## tetragonal spinel LiZnNbO4 (P4322)
BLYP results
volume: 12 Å³ per atom
experiment: volume 11.07 Å³/atom (293 K, diffraction)

## pyrochlore La2Hf2O7
r²SCANh results
calculated smallest direct gap: 5.81 eV

## tetragonal ZrAl3
r²SCAN0 results
E_form: -0.6 eV/atom
experiment: formation enthalpy -206.4 kJ/mol (D023 tetragonal (tI16), 298 K, solution calorimetry in liquid Al)

## cubic Laves phase LuIr2
PBE+D3 results
E_form: -0.8 eV/atom